{"compound": "normal spinel Mg₂SnO₄", "method": "HSE06", "remark": "doubtful: it includes the strain energy of another functional's geometry", "formation energy per atom [eV/atom]": -2.35}
{"compound": "cubic MgHfAu₂", "space_group": "Fm3̄m", "method": "PBEsol", "DOS within ~0.2 eV of EF [states/eV per atom]": 0.486, "Fermi velocity averaged over the Fermi surface [10⁵ m/s]": 6.628}
{"compound": "tetragonal TiV₂N", "space_group": "P4/nmm", "method": "PET-OMAD-S (machine-learned potential)", "K0 [GPa]": 198}
{"compound": "tetragonal AlBAs₂", "space_group": "P4̄m2", "system": "(100) in-plane biaxial strain of -3%", "method": "HSE12s", "calculated Eg [eV]": 0.68}
{"compound": "CuAgZn2", "space_group": "Fm-3m", "method": "PET-OMAD-S (machine-learned potential)", "lowest zone-center optical phonon frequency (negative if imaginary) [1/cm]": 119.5}
{"compound": "La2Au4Zn2GaSn", "space_group": "C222", "method": "PET-MAD-S 1.6 (machine-learned potential)", "remark": "doubtful: it relaxed to a cell whose proportions differ from the given one's by over 8%", "V/N [Å^3/atom]": 21.5}
{"compound": "CuGaAl", "space_group": "P4/nmm", "method": "rVV10", "formation energy per atom [eV/atom]": -0.12}
{"compound": "tetragonal Y₂FeZnC", "space_group": "P4/mmm", "method": "r2SCAN", "V/N [Å^3/atom]": 17.9}
{"compound": "monoclinic GeTiO₄", "space_group": "Cc", "system": "(100) in-plane biaxial strain of +2%", "method": "GW (G0W0 from r²SCAN)", "remark": "doubtful: the cells may differ in a second way, such as a distortion that only some of them made, so their differences needn't come from the stated change", "calculated lowest direct bandgap [eV]": 7.066}
{"compound": "tetragonal Li₃PO₄", "space_group": "I4̄2m", "experimental value": "Li3PO4 (phase not stated): formation enthalpy = -2095.8 kJ/mol, or -2.7152 eV/atom (298.15 K)", "method": "HSE06", "formation energy per atom [eV/atom]": -2.49}
{"compound": "Rb2FeRuO6", "space_group": "R3m", "method": "MACE-MPA-0 (machine-learned potential)", "remark": "doubtful: the cell and its end members may not have kept one structure", "energy of mixing ΔE_mix (reference states: RbRuO₃ and RbFeO₃, both in space group R3̄m) [meV per atom]": -96.58}
{"compound": "Ge3Al5", "space_group": "Cmmm", "method": "WC", "remark": "doubtful", "DOS within ~0.2 eV of EF [states/eV per atom]": 0.404}
{"compound": "monoclinic Sn₃TeSeI₂", "space_group": "Cm", "method": "HSE06", "highest Gamma-point phonon wavenumber of the calculated cell [1/cm]": 166.3, "energy of mixing ΔE_mix (reference states: Sn₃Se₂I₂ and Sn₃Te₂I₂, both in space group C2/m) [meV per atom]": 3.379}
{"compound": "monoclinic LiSeO₃F", "space_group": "C2/m", "method": "rVV10", "remark": "without LO-TO splitting", "top zone-centre optical mode [1/cm]": 925}
{"compound": "tetragonal La₂CoCuC", "space_group": "P4/mmm", "method": "PBEsol", "C33 [GPa]": 295.9, "C44 [GPa]": 20.40, "direction-averaged Drude plasma frequency [eV]": 3.913, "basal-plane Drude plasma energy ħω_p [eV]": 3.550, "free-carrier plasma energy in the c direction [eV]": 4.552, "direction-averaged resistivity scaling figure of merit (ρ0λ) [10⁻¹⁶ Ω m²]": 16.11}
{"compound": "tetragonal AgGa₂Ge", "space_group": "P4/mmm", "system": "in the MgGa₂Ge lattice", "method": "PBEsol", "c-axis resistivity scaling figure of merit (ρ0λ) [10⁻¹⁶ Ω m²]": 7.544}
{"compound": "monoclinic Sr₂SnSiGe", "space_group": "Pm", "method": "PET-MAD-S 1.6 (machine-learned potential)", "modulus of rigidity (Hill average) [GPa]": 23.39, "polycrystalline Young's modulus (Hill) [GPa]": 58.03, "polycrystalline Poisson's ratio ν (Hill average)": 0.240, "polycrystalline P-wave velocity [km/s]": 3.804, "polycrystalline transverse sound velocity [km/s]": 2.224, "Debye temperature from elastic constants [K]": 242.6}
{"compound": "Cu2ZnSiS4", "space_group": "Pc", "system": "+0.75% biaxial strain in the (001) plane", "experimental value": "unstrained Cu2ZnSiS4 (Pmn21): volume = 18.26 Å³/atom (296 K, diffraction)", "method": "PBEsol", "V/N [Å^3/atom]": 17.7}
{"compound": "GdSc4", "space_group": "I4/mmm", "method": "MACE-MPA-0 (machine-learned potential)", "remark": "not the ground state", "formation energy per atom [eV/atom]": 0.06}
{"compound": "PdPtGe", "space_group": "P4/nmm", "method": "PBEsol+DMFT", "highest long-lived on-site d-electron moment in the paramagnetic (PM) phase [μB]": 0.013, "largest instantaneous d-electron local moment [μB]": 0.707, "quasiparticle mass renormalisation": 1.017}
{"compound": "orthorhombic ordered Mg₀.₂₅Zn₀.₇₅O", "space_group": "Cmmm", "system": "ε_[100] = -1.6%, uniaxial", "method": "r2SCAN", "E_strained − E_unstrained [meV per atom]": 1.762, "axial stress under uniaxial loading (tensile positive) [GPa]": -3.730}
{"compound": "tetragonal In₂MnSnS₄", "space_group": "I4̄2m", "method": "HSE06", "net magnetization [μB per atom]": 0.00}
{"compound": "orthorhombic WMoIrRu", "space_group": "Pmmm", "method": "PBEsol", "lowest zone-center optical phonon frequency (negative if imaginary) [1/cm]": 111.6, "λ": 0.559, "average distance an electron travels between collisions at 300 K [nm]": 6.915}
{"compound": "rhombohedral ordered Mg₀.₂Zn₀.₈S₀.₄Se₀.₆", "space_group": "R3m", "method": "DD-r²SCANH", "calculated lowest direct bandgap [eV]": 3.178}
{"compound": "tetragonal LaYCu₂", "space_group": "P4/mmm", "method": "optPBE-vdW", "DOS within ~0.2 eV of EF [states/eV per atom]": 0.861}
{"compound": "TiMoPtNi", "space_group": "Pmmm", "system": "on the lattice of VMoPtNi", "method": "WC", "DOS within ~0.2 eV of EF [states/eV per atom]": 0.741, "Fermi velocity averaged over the Fermi surface [10⁵ m/s]": 4.022, "max. atomic spin moment ms [μB]": 0.000}
{"compound": "orthorhombic CoCuAu₈", "space_group": "Cmmm", "method": "r²SCAN+rVV10", "remark": "not the ground state", "spin polarisation in the vicinity of the Fermi level [%]": -0.85, "max. atomic spin moment ms [μB]": 1.946}
{"compound": "stannite-type Cu₂ZnGeTe₄", "method": "PBEsol", "remark": "without LO-TO splitting", "top zone-centre optical mode [1/cm]": 221}
{"compound": "hexagonal CsLuS₂", "space_group": "P6₃/mmc", "method": "r2SCAN", "static dielectric constant ε0": 11.5}
{"compound": "tetragonal LuCo₂Ge₂", "space_group": "I4/mmm", "system": "ε_[001] = +3%, uniaxial", "method": "LDA", "calculated Eg [eV]": 0.00}
{"compound": "Ba2RuN2", "space_group": "I4/mmm", "method": "MS-B86bl", "remark": "doubtful: the gap is so narrow that the bands may be crossed or inverted", "calculated Eg [eV]": 0.03}
{"compound": "Bi4Se4I3Cl", "space_group": "Cm", "method": "rVV10", "average electron effective mass [m_0]": 0.45}